Simulation summary

With HSE06, we obtain for a freestanding sheet of CuF<sub>2</sub> an ionization energy of 9.81 eV.

With LDA, we obtain for wurtzite InAs (P63mc) (-3% biaxial strain in the (0001) plane) an energy relative to the unstrained cell of 20.87 meV/atom and a mean in-plane stress, positive in tension of -4.120 GPa.

Calculations on SbGa<sub>2</sub>PAs<sub>2</sub> (Imm2) with PBE yield an energy of formation of -0.03 eV/atom.

With rigid-ion Morse (force field), we obtain for Ni4ZnO5 (Immm) a volume of 9.2 Å³/atom.

With HSE06@PBE, we obtain for 4H-SiC (-1.2% biaxial strain in the (0001) plane) a computed band gap of 3.08 eV. Measurements on unstrained SiC (4H, P63mc) find a band gap of 3.2 eV (scanning tunnelling spectroscopy).

Calculations on rock-salt InN with r2SCAN yield a bulk modulus of 186 GPa. As measured, it has a bulk modulus of 170 GPa (rocksalt).

With PBEsol, we obtain for Li6AsPO8 (P23) a lattice constant a of 5.409 Å, a density of 2.891 g/cm³ and a mean distance to the nearest neighbour of 1.780 Å.

Calculations on C15 SrPd<sub>2</sub> with r2SCAN (remark: without LO-TO splitting) yield a top optical phonon of 211 cm-1.

Calculations on Al<sub>2</sub>Nb (P6/mmm) (on the lattice of Al2Mo) with r2SCAN yield a density of states within about 0.2 eV of the Fermi level of 0.506 states/eV per atom and a mean Fermi velocity of 4.972 10⁵ m/s.

With HSEsol, we obtain for CsKPdF<sub>6</sub> (F-43m) a computed smallest direct gap of 4.487 eV.

With LDA, we obtain for Ni<sub>2</sub>SiAs (Pmn2<sub>1</sub>) (on the lattice of Ni2GaAs) a computed band gap of 0.00 eV.

Calculations on CoAl (R-3m) with r2SCAN (remark: doubtful: it includes the strain energy of another functional's geometry) yield an energy relative to the Cm structure of 127.0 meV/atom.

Calculations on K<sub>2</sub>YTe<sub>2</sub>F (Cmmm) with PBE yield a hole mass (harmonic mean over directions) of 0.565 m_e.

Calculations on Sr<sub>3</sub>ZrTi<sub>2</sub>O<sub>9</sub> (P4/mmm) (+2.4% biaxial strain in the (001) plane) with revPBE yield a computed band gap of 1.72 eV.

With MS2, we obtain for Be<sub>2</sub>LaN<sub>2</sub>Cl (P-6m2) a computed smallest direct gap of 1.654 eV.

With CHGNet 0.3.0 (machine-learned potential), we obtain for ZrSiO<sub>4</sub> (Cmmm) a lowest optical phonon at the zone centre (negative if imaginary) of 173.2 cm⁻¹.

Calculations on GaAlSb2 (P-4m2) with PBEsol yield a lattice constant a of 4.343 Å, a lattice constant c of 6.141 Å, a density of 4.878 g/cm³ and a mean distance to the nearest neighbour of 2.656 Å.

Calculations on Pb<sub>2</sub>SnTiO<sub>6</sub> (P4/mmm) (at 3 GPa) with PBEsol yield a computed smallest direct gap of 2.338 eV.

With PBE, we obtain for ordered Hf<sub>0.5</sub>Zr<sub>0.5</sub>S<sub>2</sub> (P-4m2) a volume of 20.7 Å³/atom.

With PBE, we obtain for BiTiO<sub>3</sub> (R3m) a density of states within about 0.2 eV of the Fermi level of 0.666 states/eV per atom.

Calculations on Cd<sub>6</sub>Se<sub>5</sub>Te (Cm) with MACE-MPA-0 (machine-learned potential) (remark: without LO-TO splitting) yield a top optical phonon of 181 cm-1.

With PBE+D3(BJ), we obtain for CdCl2-type NiCl<sub>2</sub> a largest spin moment on one atom of 1.444 μB. When it is measured, the ordered moment is 2.11 μB (CdCl2 type, for Ni).

Calculations on Ga2Al3Sb2As3 (Cm) with PBE yield a volume of 26.1 Å³/atom.

With PBEsol, we obtain for Sr2HfNbO6 (P4/mmm) an energy of formation of -3.17 eV/atom.